First-principles data

Task: estimate the DFT-PBEsol result for the ordered ZnS0.6Se0.2Te0.2(100) surface [Imm2] (5.9 Å thick film).
Answer: average nearest-neighbor distance 2.338 Å, extent of the slab's atomic coordinates along the surface normal 4.675 Å and minimum nearest-neighbour distance 2.275 Å

Task: estimate the DFT-PBEsol result for a substitutional carbon impurity at the aluminum site (C(Al)) in Re3Al [Cmcm] (sublattice concentration 1/6).
Answer: energy of substitution 2.83 eV

Q: What does WC give for ordered Ag5PS4I0.5Cl1.5 [Cm] (remark: doubtful: it includes the strain energy of another functional's geometry)?
A: The formation energy referenced to the Amm2 phases of Ag5PS4Cl2 and Ag5PS4I2 is -1.92 meV/atom.

Task: estimate the rVV10 result for a substitutional scandium impurity at the bismuth site (Sc(Bi)) in Ge2BiSbTe5 [R3m] (sublattice concentration 1/4).
Answer: calculated HOMO-LUMO gap 0.068 eV

Experiment gives ZrO2 (phase not stated) an electron affinity of 2.5 eV.
Task: estimate the vdW-DF-cx result for the t-zirconium(IV) oxide(100) surface (3.6 Å thick film).
Answer: E_vac − E_CBM 2.76 eV

Q: What does DFT-PBEsol give for the ordered Ga0.5In0.5P0.5Sb0.5(11-20) surface [R3m] (6.4 Å thick film)?
A: The γ_surf is 0.63 J m-2.

Q: What does PET-OMat-S+D3(BJ) (machine-learned potential) give for ordered CdS0.5Te0.5 [P-4m2]?
A: The stiffness matrix element C44 is 16.72 GPa, the Hill-averaged Poisson ratio is 0.373, the longitudinal wave velocity of the polycrystalline aggregate is 3.494 km s⁻¹, the transverse acoustic velocity vT in polycrystalline form is 1.570 km s⁻¹ and the Debye temperature from elastic constants is 170.2 K.

Task: estimate the PBE+D3 result for the (10-10) surface of MgZn5O6 [P31m] (9.7 Å film).
Answer: calculated E_gap 1.60 eV

Q: What does DFT-HSE06 give for a two-dimensional crystal of tantalum iridium tetratelluride?
A: The calculated HOMO-LUMO gap is 0.161 eV.

Task: estimate the DFT-PBE result for a sheet of ZrSn2Se6 [C2/m] (2 layers).
Answer: E_vac − E_CBM 5.54 eV

Q: What does r²SCAN+D3(BJ) give for ordered Sc0.5In0.5N [R-3m]?
A: The calculated lowest direct band-gap energy E_dir is 3.111 eV.

As measured, BiNbO4 (P-1) has a volume of 13.55 Å³/atom (diffraction).
Q: What does DFT-PBEsol give for BiNbO4 [Pmn21]?
A: The average volume per atom is 13.9 Å^3/atom.

Task: estimate the DFT-PBE result for the L10 MnGa(110) surface (9.6 Å thick film).
Answer: average nearest-neighbor distance 2.630 Å, extent of the slab's atomic coordinates along the surface normal 8.088 Å and minimum nearest-neighbour distance 2.608 Å

Task: estimate the r²SCAN+D3(BJ)-ATM result for a neutral oxygen monovacancy (V(O)) (4-fold site) in hafnium(IV) oxide [Pca2_1] (supercell of 24 atoms, under oxygen-rich conditions) (remark: doubtful: it includes the strain energy of another functional's geometry).
Answer: E_form 6.68 eV

Q: What does PW91 give for the MnFePdSi(110) surface [F-43m] (4.1 Å thick film)?
A: The calculated E_gap is 0.00 eV.

Task: estimate the DFT-r2SCAN result for Ti substituting for Hf in MoSi2-type Hf2Cu [I4/mmm] (1 in 18) (remark: doubtful: it includes the strain energy of another functional's geometry).
Answer: energy of substitution 0.19 eV

In the lab, ZrSiO4 (I41/amd) shows a band gap of 6.5 eV (body-centred tetragonal, approximate).
Q: What does mBJ give for zircon (ZrSiO4)?
A: The calculated E_gap is 5.73 eV.

When Al2Cu (θ, I4/mcm) is measured, the density is 4.36 g/cm³.
Q: What does DFT-r2SCAN give for Al2Cu [P-3m1]?
A: The cell length a is 2.824 Å, the lattice constant c is 6.191 Å, the ρ is 4.564 g/cc, the average nearest-neighbor distance is 2.554 Å and the minimum nearest-neighbour distance is 2.554 Å.

Experimentally, Ga2O3 (β, C2/m) has a formation enthalpy of -260.3 kcal/mol (298 K).
Q: What does MACE-MPA-0 (machine-learned potential) give for alpha-Ga2O3 [R-3c]?
A: The formation energy per atom is -1.99 eV/atom.

Q: What does DFT (LDA) give for P substituting for Ge in Si3C2Ge [P21] (1 in 4)?
A: The density of electronic states g(E) within roughly 0.4 eV on either side of the Fermi level is 0.174 states/eV per atom.

Measurements on SbNa3 (P63/mmc) find a volume of 29.48 Å³/atom (diffraction).
Q: What does DFT-PBE give for cubic SbNa3?
A: The average volume per atom is 26.6 Å^3/atom.

Task: estimate the DFT-PBEsol result for ScAlIn2O6 [R3].
Answer: low-frequency dielectric constant 14.4

Task: estimate the r²SCAN+D3(BJ) result for the B1 magnesium monosulfide(110) surface (5.5 Å thick film) (remark: doubtful: it includes the strain energy of another functional's geometry).
Answer: γ_surf 1.37 J m-2

Task: estimate the PW91 result for the W3Ge2Si4(010) surface [C2/m] (4.6 Å thick film).
Answer: density of electronic states g(E) within roughly 0.2 eV on either side of the Fermi level 0.753 states/eV per atom